| Crystal | Space group | System | Theory | Remark | Result | experiment |
|---|---|---|---|---|---|---|
| MgCdSnGeO6 | #146 | - | r2SCAN | - | hole effective mass (harmonic mean over directions) 1.914 mₑ | - |
| gallium sesquiselenide | #166 | - | PBE+D3(BJ) | - | mass density 5.909 g cm⁻³; mean distance to the closest neighbouring atom 2.551 Å; lattice parameter a 3.730 Å; lattice parameter c 26.33 Å; avg. NN distance at the Ga site (6 neighbors) 2.636 Å | - |
| TiSSe | - | sheet, on the lattice of SnSSe | PBEsol | - | CBM depth below vacuum 5.5 eV | - |
| Ag6ZnAl | #123 | - | PET-OMAD-S (machine-learned potential) | - | modulus of rigidity (Hill average) 33.43 GPa; modulus of elasticity (Hill average) 91.11 GPa; C11 136.6 GPa; C12 97.26 GPa; C13 97.81 GPa; C33 136.4 GPa | - |
| antifluorite dilithium telluride | #225 | - | SevenNet-l3i5 (machine-learned potential) | - | mean atomic volume 23 Å³/atom | volume = 22.93 Å³/atom (diffraction) |
| calcium boride | #221 | - | WC | - | mean atomic volume 10 Å³/atom | volume = 10.17 Å³/atom (diffraction) |
| Cs2Pb2H3Br3 | #25 | - | SevenNet-l3i5 (machine-learned potential) | doubtful: it relaxed to a cell whose proportions differ from the given one's by over 8% | lowest q = 0 optical phonon frequency ν_opt (minus sign if imaginary) -360.2 cm^-1 | - |
| Y3CuAg2Mg3 | #38 | - | PET-OMAD-S (machine-learned potential) | - | lowest q = 0 optical phonon frequency ν_opt (minus sign if imaginary) 50.60 cm^-1 | - |
| beta-NiZn | #221 | -3.6% strain applied along the [001] axis | MACE-MPA-0 (machine-learned potential) | without LO-TO splitting | highest Γ-point phonon frequency 219 cm^-1 | - |
| HfTi3S4O4 | #65 | - | r2SCAN+rVV10 | - | calculated energy band gap 0.0 eV | - |
| PrNi2Si2 | #139 | - | PBE | - | maximum local spin moment 1.924 μB | - |
| Pb2SrHfO6 | #225 | - | PBE | - | N(E) within ~0.2 eV of E_F 1.276 states/eV per atom | - |
| Ba2ZnMoO6 | Fm-3m | at 12 GPa | HSE06@PBE | - | calculated smallest valence-to-conduction band gap at the same k-point 4.233 eV | - |
| RhIrO4 | #65 | at 4 GPa | PET-OMAD-S (machine-learned potential) | - | mean atomic volume 10 Å³/atom | - |
| HfZrTi2O8 | P-4m2 | -0.8% biaxial strain in the (110) plane | PET-OMAD-S (machine-learned potential) | - | mean atomic volume 13 Å³/atom | - |
| CsNiSnO4 | #4 | - | PBE+U | - | maximum local spin moment 2.100 μB | - |
| NaPb3 | #123 | -1.5% biaxial strain parallel to (110) | LDA | doubtful | N(E) within ~0.2 eV of E_F 0.462 states/eV per atom; mean carrier speed at the Fermi energy 6.174 10⁵ m/s; total energy per atom referenced to zero strain 0.549 meV per atom; average in-plane stress (tensile positive) -0.651 GPa | - |
| CoPt3Ge2Si2 | #6 | - | MACE-MPA-0 (machine-learned potential) | - | formation energy per atom -0.5 eV/atom | - |
| HfNbC2 | P-6m2 | - | MACE-MPA-0 (machine-learned potential) | - | incompressibility 275 GPa | - |
| ZrTi3N4 | #12 | +1.5% strain applied along the [001] axis | GFN1-xTB (tight binding) | - | total energy per atom referenced to zero strain 1.945 meV per atom; uniaxial stress (tension positive) 4.327 GPa | - |
| Cd3Zn3SSe5 | #156 | - | WC | - | mean atomic volume 24 Å³/atom | - |
| ZrVMnOs | #216 | - | SevenNet-0 (machine-learned potential) | - | formation energy per atom -0.2 eV/atom | - |
| Zr2HfSiO8 | #65 | - | MACE-MPA-0 (machine-learned potential) | - | modulus of rigidity (Hill average) 95.07 GPa; modulus of elasticity (Hill average) 246.1 GPa | - |
| TiSiO4 | I41md | on the lattice of GeSiO4 | PBE | without LO-TO splitting | highest Γ-point phonon frequency 908 cm^-1 | - |
| Lu2MnPtO6 | #14 | - | PBE+U | - | formation energy per atom -2.7 eV/atom | - |
| caesium lithium yttrium chloride | #123 | 67% unlike-species pairs, P4/mmm ordering | PET-MAD-S 1.6 (machine-learned potential) | - | ΔE relative to the Fm-3m configuration 43.60 meV per atom | - |
| BiIn2GaO6 | #146 | - | r2SCAN | - | calculated energy band gap 2.2 eV | - |
| SnHfO4 | #30 | in the SnGeO4 lattice | PBEsol | - | mean distance to the closest neighbouring atom 1.961 Å; avg. NN distance at the Hf site (6 neighbors) 2.029 Å | - |
| Li2Br3 | #167 | - | WC | - | calculated energy band gap 0.0 eV | - |
| Ba3MnGe5O14 | #150 | - | PBE+U | - | maximum local spin moment 4.620 μB | - |
| IrCo3Si8 | #166 | at 4 GPa | PET-MAD-S 1.6 (machine-learned potential) | - | mean atomic volume 13 Å³/atom | - |
| SiGe | #44 | - | PBEsol | - | calculated smallest valence-to-conduction band gap at the same k-point 1.005 eV | - |